At the r2SCAN level, Sc6Rh5Al7 intermetallic [P63/mcm] shows an E_f of -0.96 eV atom⁻¹.

According to r²SCAN+rVV10, (O2)Zn2F6 [P2/c] has an E_f of -1.52 eV atom⁻¹.

According to r2SCAN, CdThTeO6 [P-31c] has an E_f of -2.16 eV atom⁻¹.

According to r2SCAN, SrMg5 intermetallic [P6/mmm] has an E_f of -0.05 eV atom⁻¹.

At the r2SCAN level, Mg2Rh5SiP2 [P4/mbm] shows an E_f of -0.73 eV atom⁻¹.

According to r2SCAN, La4Cu2Sn5 intermetallic [C2/m] has an E_f of -0.75 eV atom⁻¹.

At the r²SCAN+rVV10 level, TlCu3Te3 (thallium copper telluride) [R-3] shows an E_f of -0.11 eV atom⁻¹.

According to r2SCAN, CaY2Al6 [P6/mmm] has an E_f of -0.44 eV atom⁻¹.

According to r²SCAN+rVV10, LiBaTmTe3 [Cmcm] has an E_f of -1.72 eV atom⁻¹.

At the r²SCAN+rVV10 level, Sr6Sb2AsSe [P21/c] shows an E_f of -1.38 eV atom⁻¹.

At the r2SCAN level, Nb2RhGa3 intermetallic [P63/mmc] shows an E_f of -0.53 eV atom⁻¹.

At the r²SCAN+rVV10 level, CsRb4CuO2Se [P4/mmm] shows an E_f of -1.22 eV atom⁻¹.

At the r²SCAN+rVV10 level, CsTlZnCl4 [P21/m] shows an E_f of -1.70 eV atom⁻¹.

According to r2SCAN, Ni10GeB3 [Fm-3m] has an E_f of -0.24 eV atom⁻¹.

At the r2SCAN level, rhodium(III) sulfide (Rh2S3) [R-3c] shows an E_f of -0.63 eV atom⁻¹. Experiment gives Rh2S3 (Pbcn) a formation enthalpy of -260 kJ/mol (298 K, thermochemical tables).

At the r2SCAN level, LaTiPt2Zn intermetallic [I-4m2] shows an E_f of -0.93 eV atom⁻¹.

According to r2SCAN, Na2PtIr2Se6 (sodium platinum iridium selenide) [C2/m] has an E_f of -0.66 eV atom⁻¹.

At the r2SCAN level, HoRhSi (holmium rhodium silicide) [Pnma] shows an E_f of -1.14 eV atom⁻¹.

According to r²SCAN+rVV10, Co2TaTe3 [P21/m] has an E_f of -0.24 eV atom⁻¹.

According to r2SCAN, Na2Mg3H8 (sodium magnesium hydride) [C2/m] has an E_f of -0.28 eV atom⁻¹.

According to r2SCAN, Li2Ca2US6 [C2/m] has an E_f of -1.78 eV atom⁻¹.

At the r2SCAN level, YNiGaAl3 intermetallic [Cmcm] shows an E_f of -0.60 eV atom⁻¹.

According to r2SCAN, Sc2AgIn intermetallic [Fm-3m] has an E_f of -0.43 eV atom⁻¹.

According to r²SCAN+U, FrMnP4O12 [P21] has an E_f of -2.40 eV atom⁻¹.

At the r2SCAN level, Sc2Ir2Ga3 [C2/m] shows an E_f of -0.84 eV atom⁻¹.

At the r²SCAN+rVV10 level, potassium hexachlororuthenate(IV) (K2RuCl6) [C2/m] shows an E_f of -1.54 eV atom⁻¹.

According to r2SCAN, Sr2PdZnAl6 intermetallic [R-3] has an E_f of -0.36 eV atom⁻¹.

According to r2SCAN, Rh3CuB2 (rhodium copper boride) [Ibam] has an E_f of -0.29 eV atom⁻¹.

At the r²SCAN+rVV10 level, C16H26FeSe2Si2 [P-1] shows an E_f of -0.10 eV atom⁻¹.

According to r2SCAN, PdPt5P [P4/mmm] has an E_f of -0.22 eV atom⁻¹.

At the r2SCAN level, Ta2NbO7F [Cmmm] shows an E_f of -3.09 eV atom⁻¹.

According to r2SCAN, K2Hf(IO3)6 [R-3] has an E_f of -0.96 eV atom⁻¹.